Computed values

With PET-OMat-S (machine-learned potential), we obtain for A15 V3Ge (space group Pm-3n) a volume of 13.5 Å³ per atom. Experimentally, it has a volume of 13.55 Å³/atom (diffraction).

With DFT-LDA, we obtain for Au2NiMg4 (space group R-3m, No. 166) (remark: doubtful: it includes the strain energy of another functional's geometry) an energy of formation of -0.44 eV per atom.